We ran PW91 on rhombohedral GaInNAs (R3m) and found that its DOS near EF (about ±0.2 eV) is 0.106 states/eV per atom.
We ran PBEsol+D3(BJ) on trigonal Al2NP (P3m1) (under biaxial strain of +1% in the (0001) plane) and found that its strain energy is 1.850 meV atom⁻¹ and its mean in-plane stress (negative in compression) is 1.950 GPa.
When NiO2 (P63/mmc) is calculated with r²SCAN+rVV10, the theoretical band gap is 1.29 eV.
In the lab, unstrained PbSe (Fm-3m) shows a volume of 28.45 Å³/atom (120 K, diffraction). We ran GGA-PBEsol on rock salt PbSe (under uniaxial strain of -0.8% in the [110] direction) and found that its volume per atom is 28.3 Å³ per atom.
We ran GGA-PBEsol on monoclinic Ni3Pt2Co (Cm) (under biaxial strain of +0.8% in the (100) plane) and found that its volume per atom is 12.3 Å³ per atom.
Experimentally, NbYBa2O6 (Fm-3m) has a highest zone-centre phonon of 806 cm⁻¹ (powder, Raman). We ran GGA-PBE on cubic double perovskite NbYBa2O6 (remark: without LO-TO splitting) and found that its highest Γ-point phonon frequency is 775 cm-1.
We ran PBE+D4 on tetragonal InBP2 (P-4m2) and found that its lowest optical phonon frequency at Γ (imaginary shown as negative) is 105.7 cm-1.
We ran DFT-LDA on tetragonal RuNi (P4/mmm) and found that its volume per atom is 11.7 Å³ per atom.